Crystal; Symmetry; System; Theory; Remark; Result; measured
tetragonal BaTiO3; P4mm; -3% uniaxial strain along [001], other dimensions held; GGA-PBEsol; -; calculated smallest direct gap 1.922 eV; unstrained BaTiO3 (P4mm): smallest direct gap 3.05 eV (298 K, optical absorption)
tetragonal ordered Ba₀.₅Sr₀.₅TiO₃; I4mm; ε_[100] = +1%, uniaxial; GGA-PBEsol; -; volume 12.4 Å³ per atom; -
CrB-type vanadium monoboride; -; -; r2SCAN+rVV10; -; volume 9.0 Å³ per atom; volume 9.43 Å³/atom (diffraction)
hexagonal WZrS₂Te₂; P6̄m2; +1.5% (0001) biaxial strain; rVV10; -; "lattice constant a 3.650 Å; lattice constant c 12.98 Å; density 6.590 g/cm³; mean distance to the nearest neighbour 2.702 Å; shortest distance from S to its first shell of neighbours 2.626 Å; longest distance from S to its first shell of neighbours 2.626 Å"; -
tetragonal KLaZr₂O₆; I4̄2m; -3.6% (001) biaxial strain; r²SCAN; -; "lattice constant a 5.539 Å; lattice constant c 8.652 Å; density 5.710 g/cm³; mean distance to the nearest neighbour 2.176 Å; shortest distance from K to its first shell of neighbours 2.770 Å; longest distance from K to its first shell of neighbours 3.514 Å"; -
monoclinic ordered Zr₀.₂₅Ti₀.₇₅Si; Pm; +0.5% (001) biaxial strain; r²SCAN; -; "longest distance from Ti to its first shell of neighbours 2.846 Å; strain normal to the (001) plane -0.407 %"; -
MoTaNbC3; I4mm; -; DFT-LDA; -; calculated band gap 0.00 eV; -
rhombohedral BaHfGeCl; R3m; -; PET-MAD-S 1.6 (machine-learned potential); -; "elastic constant C11 59.92 GPa; elastic constant C12 45.58 GPa; elastic constant C13 34.02 GPa; elastic constant C33 75.10 GPa; elastic constant C44 -14.71 GPa"; -
trigonal ordered Ga₀.₅Al₀.₅N; P3m1; +0.8% (0001) biaxial strain; GLLB-SC; -; mean electron mass 0.26 electron masses; -
tetragonal zirconium oxide (ZrO₂); P4₂/nmc; ε_[001] = +2.4%, uniaxial; RPBE; without LO-TO splitting; top optical phonon 610 cm⁻¹; unstrained ZrO2 (tetragonal, P42/nmc): highest zone-centre phonon 648 cm⁻¹ (powder, Raman spectroscopy)
orthorhombic CdHgPCl; Pmm2; +2.4% (010) biaxial strain; MACE-MPA-0 (machine-learned potential); -; "energy relative to the unstrained cell 4.932 meV/atom; mean in-plane stress, positive in tension 1.045 GPa"; -
hexagonal Ti₂PBr; P6̄m2; biaxially strained by +2% in the (0001) plane, cell otherwise fixed; GGA-PBE; -; "mean distance to the nearest neighbour 2.567 Å; shortest distance from P to its first shell of neighbours 2.483 Å; longest distance from P to its first shell of neighbours 2.483 Å"; -
Al2B3N4P; Imm2; +2.25% shear strain between [001] and [100]; GGA-PBE; -; calculated smallest direct gap 1.052 eV; -
trigonal Al₂CS; P3m1; -0.8% (112̄0) biaxial strain; GGA-PBEsol; -; strain normal to the (11-20) plane 0.389 %; -
trigonal Pb₂MgSeTe₂; P3̄m1; -; GGA-PBE; -; volume 30.7 Å³ per atom; -
rhombohedral TaGe₂Sb; R3m; -; MACE-MPA-0 (machine-learned potential); doubtful: it relaxed to a cell whose proportions differ from the given one's by over 8%; bulk modulus 57 GPa; -